Simulation summary

Task: estimate the BLYP result for ReB4 (space group No. 194).
Answer: elastic tensor component C33 933 GPa, elastic tensor component C44 138 GPa and elastic tensor component C66 210 GPa

Q: What does MS2 give for rock-salt YSb (space group Fm-3m)?
A: The elastic tensor component C33 is 156 GPa, the elastic tensor component C44 is 23.3 GPa and the elastic tensor component C66 is 23.3 GPa.

Experimentally, Ca2MgSi2O7 (P-421m) has a C33 of 151 GPa (295 K, piezoelectric resonance), a C44 of 30 GPa (295 K, piezoelectric resonance) and a C66 of 54 GPa (295 K, piezoelectric resonance).
Task: estimate the B3LYP result for Ca2MgSi2O7 (space group P-421m).
Answer: elastic tensor component C33 154 GPa, elastic tensor component C44 20.0 GPa and elastic tensor component C66 64.4 GPa

Experimentally, Tm (P63/mmc) has a C33 of 81.5 GPa (ultrasonic velocities at room temperature) and a C44 of 28.2 GPa (ultrasonic velocities at room temperature).
Task: estimate the vdW-DF2 result for hexagonal close-packed Tm.
Answer: elastic tensor component C33 88.2 GPa, elastic tensor component C44 27.4 GPa and elastic tensor component C66 27.6 GPa

As measured, RbI (Fm-3m) has a C44 of 2.78 GPa (cubic, single crystal, 300 K).
Q: What does revPBE give for rock-salt RbI?
A: The elastic tensor component C33 is 15.3 GPa, the elastic tensor component C44 is 3.1 GPa and the elastic tensor component C66 is 3.1 GPa.

Task: estimate the PBE+D3 result for CoS2 (space group No. 205).
Answer: elastic tensor component C33 248 GPa, elastic tensor component C44 81.3 GPa and elastic tensor component C66 81.3 GPa

Q: What does RPBE give for rock-salt BaS?
A: The elastic tensor component C33 is 76.4 GPa, the elastic tensor component C44 is 18.9 GPa and the elastic tensor component C66 is 18.9 GPa.

Task: estimate the revPBE+D3 result for diaspore (AlO(OH)) (space group Pnma).
Answer: elastic tensor component C33 269 GPa, elastic tensor component C44 93.7 GPa and elastic tensor component C66 127 GPa

As measured, CoSi (P213) has a C44 of 115.9 GPa (single crystal, 300 K).
Task: estimate the revPBE+D3 result for FeSi-type CoSi.
Answer: elastic tensor component C33 442 GPa, elastic tensor component C44 141 GPa and elastic tensor component C66 141 GPa

Q: What does AM05 give for CoP3 skutterudite?
A: The elastic tensor component C33 is 344 GPa, the elastic tensor component C44 is 117 GPa and the elastic tensor component C66 is 117 GPa.

When V2O3 (R-3c) is measured, the C33 is 332 GPa (trigonal, single crystal, 293 K, ultrasonic) and the C44 is 80 GPa (trigonal, single crystal, 293 K, ultrasonic).
Q: What does revPBE+D3 give for rhombohedral V2O3?
A: The elastic tensor component C33 is 354 GPa, the elastic tensor component C44 is 137 GPa and the elastic tensor component C66 is 85.4 GPa.

In the lab, Pb (Fm-3m) shows a C44 of 14.4 GPa (single crystal, 293 K, ultrasonic).
Task: estimate the rVV10 result for face-centered cubic Pb.
Answer: elastic tensor component C33 48.9 GPa, elastic tensor component C44 17.4 GPa and elastic tensor component C66 17.4 GPa

Task: estimate the RPBE result for δ-MoN (space group No. 186).
Answer: elastic tensor component C33 693 GPa, elastic tensor component C44 236 GPa and elastic tensor component C66 168 GPa

Task: estimate the OFR2 result for PrFe4P12 (space group Im-3).
Answer: elastic tensor component C33 340 GPa, elastic tensor component C44 119 GPa and elastic tensor component C66 119 GPa

Task: estimate the HSEsol result for karrooite (MgTi2O5).
Answer: elastic tensor component C33 288 GPa, elastic tensor component C44 88.2 GPa and elastic tensor component C66 57.0 GPa

In the lab, KBr (Fm-3m) shows a C44 of 5.2 GPa (single crystal, extrapolated to 0 K).
Task: estimate the revTPSS result for rock-salt KBr (space group Fm-3m).
Answer: elastic tensor component C33 30.5 GPa, elastic tensor component C44 5.1 GPa and elastic tensor component C66 5.1 GPa